rhombohedral In3Al2P4As (R3m, rhombohedral) | r2SCAN meta-GGA | volume 24.1 Å³ per atom
tetragonal Hf4CuGa intermetallic (I422, tetragonal) | HSE06 hybrid DFT | volume 19.3 Å³ per atom
monoclinic Cd4Hg2S3Te3 (Cm, monoclinic) | PET-OMAD-S (machine-learned potential) | volume 29.3 Å³ per atom
BaLaGa2O6 (Fm-3m) | HSE06 hybrid DFT | volume 12.2 Å³ per atom
trigonal Cd2Be2SSe3 (P3m1, trigonal) | LAK | volume 22.9 Å³ per atom
trigonal As2Se3 (P-3m1, trigonal) | MACE-MPA-0+D3(BJ) (machine-learned potential) | volume 23.1 Å³ per atom; vs lab value: As2Se3 (P21/c): volume = 25.62 Å³/atom (diffraction)
AgHg2GaSeS3 (Cm) | DFT (PBEsol) | volume 23.9 Å³ per atom
Sr2MgCu (Cmmm) | MS-PBEl | volume 32.3 Å³ per atom